Task: estimate the PET-OMAD-S (machine-learned potential) result for AgInCuSn in Pm (-2% uniaxial strain along [001]).
Answer: strain energy per atom 0.660 meV atom⁻¹ and σ_uniaxial (tensile > 0) -0.507 GPa

Q: What does MACE-MPA-0 (machine-learned potential) give for Fe2Co2Ni in R3m (remark: without LO-TO splitting)?
A: The top zone-centre optical mode is 243 cm-1.

Q: What does r²SCAN give for TiNbSi2 in Immm (-1.2% uniaxial strain along [010])?
A: The electronic DOS in a window of about ±0.2 eV centered on the Fermi energy is 0.458 states/eV per atom and the mean magnitude of the group velocity on the Fermi surface is 5.610 10⁵ m/s.

Task: estimate the GGA-PBE result for ordered Si0.5Ge2.5P4 in Pm (remark: doubtful).
Answer: formation energy 0.20 eV atom⁻¹

Q: What does EAM (force field) give for Fe5Co2Pd3 in P4/mmm?
A: The lowest ω_opt(Γ) (< 0 if imaginary) is 60.14 cm-1.

Q: What does GGA-PBEsol give for Ta2O5 in Pmmn (+0.75% biaxial strain in the (001) plane)?
A: The atomic volume is 14.0 Å³/atom.
Experiment gives unstrained Ta2O5 (Pmmm) a volume of 12.73 Å³/atom (diffraction).

Q: What does GGA-PBE give for Y2CdZrO6 in P21/c?
A: The lattice parameter a is 9.135 Å, the unit-cell parameter b is 5.379 Å, the unit-cell parameter c is 5.757 Å, the theoretical density is 5.607 g/cm3, the mean distance to the closest neighbouring atom is 2.158 Å and the β angle of the conventional unit cell is 91.12 °.

Q: What does RPBE give for TaMoS4 in P-6m2 (+3.6% biaxial strain in the (0001) plane)?
A: The electronic DOS in a window of about ±0.2 eV centered on the Fermi energy is 0.415 states/eV per atom.

Q: What does GGA-PBE give for BaCaCr2O6 in P4/mmm (no spin) (remark: doubtful: it includes the strain energy of another functional's geometry)?
A: The energy relative to the FM-initialized state is 210.5 meV per Cr atom.

Task: estimate the HSE result for CsInCl4 in P42/nmc (at 2 GPa).
Answer: calculated energy band gap 5.08 eV

Q: What does GGA-PBE give for HfNb2Fe2Al6 in Pmmn?
A: The lattice parameter a is 5.223 Å, the unit-cell parameter b is 8.539 Å and the unit-cell parameter c is 7.704 Å.

Task: estimate the PBE+D3(BJ) result for PtSSe in P-3m1 (remark: doubtful).
Answer: electronic DOS in a window of about ±0.2 eV centered on the Fermi energy 0.170 states/eV per atom

Q: What does r²SCAN give for SrAg2 in Imma?
A: The calculated energy band gap is 0.00 eV.

Q: What does optB86b-vdW give for a two-dimensional (2D) nanosheet of CoPdBr4?
A: The electronic DOS in a window of about ±0.2 eV centered on the Fermi energy is 1.378 states/eV per atom, the spin polarisation near the Fermi level is -32.66 % and the maximum local spin moment is 2.275 μ_B.

Q: What does GGA-PBEsol give for hexagonal Ti3Sn?
A: The electronic DOS in a window of about ±0.2 eV centered on the Fermi energy is 1.024 states/eV per atom.

Q: What does WC give for wurtzite boron phosphide in P63mc?
A: The elastic tensor component C13 is 28.74 GPa, the elastic tensor component C33 is 465.7 GPa, the elastic tensor component C44 is 134.2 GPa, the Hill-averaged Poisson ratio is 0.136, the Vickers hardness HV from an empirical formula is 24.78 GPa and the polycrystalline longitudinal sound velocity is 11.39 km s⁻¹.
Experiment gives BP (F-43m) a Poisson's ratio of 0.15 (polycrystal, derived from nanoindentation modulus and X-ray bulk modulus). Experiment gives BP (sphalerite, F-43m) a microindentation hardness of 37 GPa (low-temperature form).

Q: What does SevenNet-l3i5 (machine-learned potential) give for SnSi2Ge3 in P3m1 (+2% uniaxial strain along [0001], other dimensions held)?
A: The strain energy per atom is 3.223 meV atom⁻¹ and the σ_uniaxial (tensile > 0) is 2.101 GPa.

Task: estimate the PBE+U result for RbFeB3O6 in P-1.
Answer: maximum local spin moment 3.740 μ_B

Q: What does PBE+D3(BJ) give for SiSSe in P3m1?
A: The lattice parameter a is 3.372 Å, the unit-cell parameter c is 5.880 Å, the theoretical density is 3.990 g/cm3, the mean distance to the closest neighbouring atom is 2.372 Å, the shortest Se–X distance (X in the first shell) is 2.429 Å and the longest Se bond length in the first coordination shell is 2.429 Å.
When SiSSe (phase not stated) is measured, the density is 2.63 g/cm³ (orthorhombic, shock-synthesised).

Q: What does r²SCAN give for TaRuNiAl in P4mm?
A: The formation energy is -0.48 eV atom⁻¹.

Q: What does GGA-PBE give for RhCu3 in Cmmm (+1.5% biaxial strain in the (001) plane, other dimensions held) (remark: doubtful)?
A: The mean in-plane stress (negative in compression) is 5.707 GPa.

Q: What does EAM (force field) give for Fe3Pt3Pd2Ni4 in Pmm2?
A: The atomic volume is 12.6 Å³/atom.

Task: estimate the MACE-MPA-0+D3(BJ) (machine-learned potential) result for SrCaHf2O6 in P4mm.
Answer: atomic volume 13.9 Å³/atom

Task: estimate the GGA-PBEsol result for manganese gallium nitride in Pm-3m (+1.5% biaxial strain in the (001) plane, other dimensions held).
Answer: electronic DOS in a window of about ±0.2 eV centered on the Fermi energy 0.763 states/eV per atom, spin polarisation near the Fermi level -29.31 % and maximum local spin moment 1.034 μ_B
In the lab, unstrained Mn3GaN (cubic, Pm-3m) shows an ordered moment of 2.34 μB (for Mn, 4.2 K).